V5B2Si T2 phase: theory against experiment

Lattice constant c. Calculations give 10.71 Å with DFT-r2SCAN, 10.68 Å with DFT-PBEsol and 10.77 Å with DFT-PBE. In the lab it is 10.79 Å (diffraction).

Volume. Calculations give 10.93 Å³/atom with DFT-PBEsol, 11.24 Å³/atom with PET-OMat-S (machine-learned potential), 10.92 Å³/atom with PET-OMAD-S (machine-learned potential), 11.22 Å³/atom with DFT-PBE, 11.07 Å³/atom with DFT-r2SCAN, 11.36 Å³/atom with MACE-MPA-0 (machine-learned potential), 10.95 Å³/atom with AM05 and 10.66 Å³/atom with DFT (LDA). Measurements give 11.38 Å³/atom (diffraction).

Lattice constant a. Calculations give 5.758 Å with DFT-r2SCAN, 5.781 Å with DFT-PBE and 5.74 Å with DFT-PBEsol. Experiment gives 5.81 Å (diffraction).